DFT results

Eu2NiO4 in I4/mmm by r2SCAN+U -> spontaneous magnetization 1.51 T, spin polarization at the Fermi level 85 %
Bi$_{2}$ClF$_{5}$ in Immm by r2SCAN shifted to the HSE06 gap -> refractive index for 589 nm light polarised parallel to the a-axis 2.02, n$_{b}$(589 nm) 1.87, index of refraction for c-polarized light (589 nm) 2.08
ordered LaGa$_{1.5}$Al$_{0.5}$ in Fmmm by DFT-r2SCAN -> ħω_p 3.45 eV, root-mean-square Fermi velocity 4.80 ×10⁵ m/s, figure of merit ρ$_{0λ}$ 20.7 ×10⁻¹⁶ Ω m², plasma frequency along the direction where it is lowest 2.96 eV, maximum plasma frequency 3.73 eV, ρλ product along the best axis 17.9 ×10⁻¹⁶ Ω m²
LiPaPd$_{2}$As$_{2}$ in P-3m1 by DFT-HSE06 -> calculated minimum direct band gap 0.98 eV, calculated E$_{g}$ (with SOC) 0.59 eV, calculated direct gap E$_{g}$,dir with spin-orbit coupling included 0.84 eV
Cs2Zr(AsO4)2 in P-3 by DFT-r2SCAN -> average electron effective mass 0.75 m_e
NiPtGe$_{2}$ in P2$_{1}$/m by DFT-r2SCAN -> bulk modulus B 155 GPa
BiGaSeO6 in P-31c by DFT-HSE06 -> calculated bandgap 3.1 eV
MgB$_{2}$S$_{4}$O$_{16}$ in C2/c by DFT-HSE06 -> calculated minimum direct band gap 8.51 eV, calculated E$_{g}$ (with SOC) 8.51 eV
Nd$_{2}$O$_{2}$(O$_{2}$) in C2/m by DFT-r2SCAN (remark: 4f levels left out) -> band-gap shift per unit pressure 23.1 meV/GPa, calculated derivative of the band gap with respect to ln V -3.25 eV, calculated logarithmic volume derivative of the minimum direct bandgap -2.83 eV, bulk modulus of elasticity 141 GPa
Ti3PN in Cmcm by DFT-r2SCAN -> ε$_{2}$ at 0.5 eV excluding the intraband (Drude) term 59, ε$_{2}$ at 0.75 eV excluding the intraband (Drude) term 50, ε$_{2}$ at 1 eV excluding the intraband (Drude) term 42, ε$_{2}$ at 1.25 eV excluding the intraband (Drude) term 33, ε$_{2}$ at 1.5 eV excluding the intraband (Drude) term 30, ε$_{2}$ at 2 eV excluding the intraband (Drude) term 22
Ag$_{2}$MoO$_{4}$ in Cm by DFT-HSE06 -> calculated bandgap 3.1 eV; vs measured: Ag2MoO4 (Fd-3m): optical gap = 3.38 eV (the highest of five samples, the lowest being 3.30 eV, at an unstated temperature, by diffuse reflectance, on a powder)
Ni$_{2}$Pt$_{2}$Cu in Immm by DFT-r2SCAN -> density of states at the Fermi level 0.82 per eV per atom
RbOsHBr$_{6}$ in P1 by DFT-HSE06 -> calculated minimum direct band gap 1.55 eV
delafossite CuCoO$_{2}$ by r2SCAN+U -> mean Bader atomic volume of copper 13.0 Å³, mean Bader atomic volume of cobalt 7.1 Å³, mean Bader atomic volume of oxygen 9.6 Å³
FeBi2 in I4/mcm by DFT-r2SCAN -> abs(m$_{spin}$) on Fe (SOC) 2.98 Bohr magnetons
topaz (Al$_{2}$SiO$_{4}$F$_{2}$) by DFT-r2SCAN -> 11 component of the elastic stiffness tensor in Voigt notation 346 GPa, 12 component of the elastic stiffness tensor in Voigt notation 81.2 GPa, 13 component of the elastic stiffness tensor in Voigt notation 122 GPa, 22 component of the elastic stiffness tensor in Voigt notation 298 GPa, 23 component of the elastic stiffness tensor in Voigt notation 80.7 GPa, 33 component of the elastic stiffness tensor in Voigt notation 280 GPa
Cs2AgBi in Cmcm by r2SCAN+rVV10 -> cesium 5p occupation number per atom 6.0, barycentre of the filled part of the Cs 5p band referenced to the valence band edge E$_{v}$ -9.65 eV, silver 4d occupation number per atom 9.9, barycentre of the filled part of the Ag 4d band referenced to the valence band edge E$_{v}$ -3.88 eV, bismuth 6s occupation number per atom 1.8, barycentre of the filled part of the Bi 6s band referenced to the valence band edge E$_{v}$ -9.70 eV
Nb$_{3}$Ru$_{3}$Ge$_{2}$Si in P31m by DFT-r2SCAN -> unscreened intraband plasma energy 2.76 eV, minimum principal-axis bare plasma energy ħω_p,min 1.93 eV, ħω of the lowest plasmon 21.34 eV, opaque-surface solar absorptance α$_{sol}$ 42 %, visible transmittance T$_{vis}$ at a film thickness of 10 nm 13 %, width of the hyperbolic region 0.00 eV
SrCa$_{2}$Ga in Pnma by DFT-r2SCAN -> density of states at the Fermi level 0.47 per eV per atom
C$_{18}$H$_{20}$Ag$_{2}$N$_{8}$ in P-1 by r2SCAN+rVV10 -> formation energy per atom 0.0 eV/atom
Zr$_{2}$Cd in I4/mmm by DFT-r2SCAN -> zirconium 4d occupation number per atom 3.2, zirconium 4d band centre (filled states only, Fermi level at zero) -1.37 eV, cadmium 4d occupation number per atom 9.9, cadmium 4d band centre (filled states only, Fermi level at zero) -8.92 eV
MgPtAl in Pnma by DFT-r2SCAN -> Pt 5d partial density of states at the Fermi level per eV per Pt atom 0.17, Al 3p partial density of states at the Fermi level per eV per Al atom 0.47
KCu$_{2}$TiCl$_{8}$ in P-1 by r2SCAN+U+rVV10 shifted to the HSE06 gap -> calculated absorption threshold measured from the band-gap energy 0.12 eV, direct-transition absorption onset at α = 10 × 10⁴ cm⁻¹ 0.95 eV, direct optical absorption coefficient α at λ = 589 nm 6.1 per μm, η$_{max}$ of an ideal 0.5 μm thick solar cell (direct transitions only) 23.0 %
Ba2ZnSi in P21/m by DFT-r2SCAN -> density of states at the Fermi level 0.30 per eV per atom
Y3Te4 in I4/mmm by r2SCAN+rVV10 -> ρλ along the worst axis 36.5 ×10⁻¹⁶ Ω m²
YCu$_{2}$ScTe$_{4}$ in P2/m by r2SCAN+rVV10 -> electron m* at 16° relative to [10−1] 0.22 m_e, electron m* at 11° relative to [101] 0.49 m_e, electron effective mass along [010] 0.68 m_e
VCrGaC in P-6m2 by DFT-r2SCAN -> total magnetic moment per atom 0.0 μB per atom
La$_{2}$IrPd$_{3}$Ge$_{4}$ in P4mm by DFT-r2SCAN -> formation energy per atom -0.9 eV/atom
Zr$_{2}$Al$_{3}$C$_{4}$ in P6$_{3}$/mmc by DFT-r2SCAN -> R(450 nm) 30 %, R(550 nm) 33 %, R(633 nm) 36 %, R(650 nm) 37 %
Sr$_{2}$Rh$_{2}$Si in C2/c by DFT-r2SCAN -> Sr 4d partial density of states at the Fermi level per eV per Sr atom 0.32, Rh 4d partial density of states at the Fermi level per eV per Rh atom 0.44, Si 3p partial density of states at the Fermi level per eV per Si atom 0.64
Ba4Mn3AmO12 in R-3m by r2SCAN+U -> average electron effective mass 28.00 m_e
Ba3Ag4Ga4 in Immm by DFT-r2SCAN -> density of states at the Fermi level 0.65 per eV per atom